Calculated properties

corundum-type indium oxide [R-3c] | rSCAN (remark: doubtful: it includes the strain energy of another functional's geometry) | E_f -1.9 eV atom⁻¹ [measured: formation enthalpy = -925.92 kJ/mol, or -1.9193 eV/atom (α, 298 K)]
Ir3O8Ru [C2/m] | PBE | E_f -0.9 eV atom⁻¹
TiTa2Co9 [Cmmm] | PBEsol (remark: doubtful: it includes the strain energy of another functional's geometry) | E_f -0.3 eV atom⁻¹
Ni2GeSi [Pmn21] | revPBE (remark: doubtful: it includes the strain energy of another functional's geometry) | E_f -0.4 eV atom⁻¹
MoSe12Ti3W2 [P-62m] | LDA+SOC (remark: doubtful: it includes the strain energy of another functional's geometry) | E_f -0.8 eV atom⁻¹
Mo4S3Se2Te3 [Cm] | SevenNet-l3i5 (machine-learned potential) (remark: doubtful: it includes the strain energy of another functional's geometry) | E_f -0.6 eV atom⁻¹
LaNbO8TaY [C2] | MACE-MPA-0 (machine-learned potential) | E_f -3.3 eV atom⁻¹
Sc2InGaO6 [R3] | MS2 (remark: doubtful: it includes the strain energy of another functional's geometry) | E_f -2.8 eV atom⁻¹
LuS2Se2Ta [Pm] | PBE+D3(BJ) | E_f -1.3 eV atom⁻¹
AsGa3N2 [I-4m2] | PET-OMat-S (machine-learned potential) | E_f -0.2 eV atom⁻¹
CGe2Si3 [P3m1] | PBEsol | E_f 0.3 eV atom⁻¹
MnP-type IrSi [Pnma] | PBE+rVV10L | E_f -0.7 eV atom⁻¹ [measured: formation enthalpy = -134 kJ/mol (298 K)]
IrCo2Al [Immm] | PBEsol | E_f -0.2 eV atom⁻¹
Hf4IrSi8Zr3 [Pm] | AM05 (remark: doubtful: it includes the strain energy of another functional's geometry) | E_f -0.9 eV atom⁻¹
beta-silicon nitride | r2SCAN | E_f -1.3 eV atom⁻¹ [measured: formation enthalpy = -828 kJ/mol (powder, 298.15 K, fluorine combustion calorimetry)]
BaCl4F4Sr3 [I4mm] | r²SCAN+rVV10 (remark: doubtful: it includes the strain energy of another functional's geometry) | E_f -3.7 eV atom⁻¹